ordered NbSe1.5Te0.5, two-dimensional structure, ε_biax = +3% in plane by PBE => calculated band gap 0.0 eV
rock-salt ScN, +4.5% (001) biaxial strain by SCAN (remark: without LO-TO splitting) => highest phonon wavenumber at q = 0 (without LO–TO splitting) 363 cm^-1; vs expt.: ScN (Fm-3m): highest zone-centre phonon 340.7 cm⁻¹ (film, spectroscopic ellipsometry)
1T-NiTe2 by rev-vdW-DF2 => average volume per atom 23 Å^3/atom; vs expt.: volume 22.94 Å³/atom (diffraction)
Sc (P6/mmm) by r2SCAN => transverse wave speed c_T in a polycrystalline solid 3.230 km s⁻¹, Debye temperature Θ_D from the average sound velocity 367.3 K; vs expt.: Sc (P63/mmc): transverse speed of sound 3.07 km/s, Debye temperature 360 K (compiled low-temperature limit)
Pb4SnS4Te (R3m), ε_[010] = +1.5%, uniaxial by PET-OMat-S (machine-learned potential) => average volume per atom 28 Å^3/atom
PtNiSi2 (Pmn21), ε_[010] = +1.5%, uniaxial by RPBE => density of states within about 0.2 eV of the Fermi energy 0.277 states/eV per atom
HfZr2N3 (C2/m), ε_[001] = -2%, uniaxial by r2SCAN => density of states within about 0.4 eV of the Fermi energy 0.309 states/eV per atom, strain energy per atom 5.583 meV per atom, stress along the uniaxial loading direction (positive for tension) -7.486 GPa
orthorhombic perovskite LaInO3 by PBEsol => ΔH_f -2.6 eV atom⁻¹
ZrGeO4 (Pmn21) by rigid-ion Morse (force field) => lowest ω_opt(Γ) (< 0 if imaginary) 95.58 cm^-1
YCl, two-dimensional structure, ε_biax = -1.2% in plane by PET-OMat-S (machine-learned potential) => strain energy per atom 2.055 meV per atom, average in-plane stress (tensile positive) -0.923 N/m
NaInGeF6 (F-43m) by PBEsol => ρ 3.821 g/cm3, ⟨d_NN⟩ 1.999 Å, a-axis lattice constant 8.262 Å, mean bond length between the In site and its 12 nearest neighbours 2.931 Å
ordered NiPtGe0.5Si1.5 (Pm), ε_[010] = +0.8%, uniaxial by MACE-MPA-0 (machine-learned potential) => average volume per atom 14 Å^3/atom